Computed values

Crystal & Symmetry & Case & Theory & Remark & Result & experiment \\
\hline
S3TeW2 & P3m1, no. 156 & - & PBE0 & - & calculated largest gap near E_F 1.722 eV; calculated gap between the highest occupied and lowest unoccupied levels 1.722 eV & - \\
GeSiZr2(010) & Pmn21, no. 31 & film thickness 21.0 Å & GGA-PBEsol & - & D(E) averaged from about 0.2 eV below to about 0.2 eV above E_F 0.427 states/eV per atom & - \\
SnSiO4 & C2221 & (110) surface, 15.4 Å film & r²SCAN & - & surface energy γ 0.61 J/m2 & - \\
Mo4S4SeTe3 & P3m1, no. 156 & - & DFT-LDA & doubtful: it includes the strain energy of another functional's geometry & heat of formation -0.64 eV per atom & - \\
In2Te3 & R-3m, no. 166 & nanosheet, 3-layer slab & PBE+D3(BJ) & - & cleaving energy 0.56 J/m2 & - \\
Al4CoCu2Ir & P4mm, no. 99 & germanium at the aluminum position (Ge_Al) (next to 4 Cu and 4 Ir), with 25% germanium & GGA-PBEsol & - & D(E) averaged from about 0.4 eV below to about 0.4 eV above E_F 0.411 states/eV per atom; total magnetization of the cell 0.001 μ_B; maximum spin magnetic moment on a single atom 0.002 μ_B & - \\
AlN & F-43m & neutral N vacancy, 54-atom cell & r²SCAN & - & mean outward relaxation of the nearest neighbours around the defect -0.005 angstrom; maximum change in position of a host atom 0.005 angstrom & - \\
CdMg2S4Zn & R3m, no. 160 & bromine at the sulfur position (Br_S) (next to 3 Mg and 1 Zn), substituted fraction x = 1/16 & GGA-PBEsol & doubtful & substitutional energy 1.51 eV & - \\
S3Sb2 & Pnma, no. 62 & - & GGA-PBE & - & calculated bandgap energy 1.22 eV & band gap = 1.7 eV (orthorhombic stibnite, single crystal, optical absorption) \\
Li2O2Pd & Immm, no. 71 & - & r²SCAN & doubtful: it includes the strain energy of another functional's geometry & heat of formation -1.55 eV per atom & - \\
In2N5Sc3 & R-3m, no. 166 & - & DFT-LDA & doubtful: it includes the strain energy of another functional's geometry & heat of formation -1.43 eV per atom & - \\
B2 MgSc & Pm-3m & (110) surface, 12.6 Å film & WC & - & N(E_F) 1.330 states/eV per atom & - \\
ZnGeN2 & R3m & (11-20) surface, 9.7 Å film & rSCAN & doubtful: it includes the strain energy of another functional's geometry & surface energy γ 1.30 J/m2 & - \\
Ba3OPb2SSr3 & I-42m, no. 121 & - & SevenNet-0 (machine-learned potential) & doubtful: the cell and its end members may not have kept one structure & energy of mixing ΔE_mix (reference states: Ba3Sr3Pb2O2 and Ba3Sr3Pb2S2, both in space group P-4m2) 22.90 meV per atom & - \\
GaInS2 & P3m1, no. 156 & nanosheet, 1L & PBE+D3(BJ) & - & mean nearest-neighbor separation 2.448 angstrom; geometric thickness (center to center of the outermost atoms) 4.951 angstrom; a-axis length 3.725 angstrom & - \\
HfN4Ti3 & P4/mmm, no. 123 & - & GGA-PBE & - & a-axis length 3.076 angstrom; cell parameter along the c axis 8.660 angstrom; density ρ 7.661 g/cm³; mean nearest-neighbor separation 2.104 angstrom; shortest interatomic distance 2.042 angstrom & - \\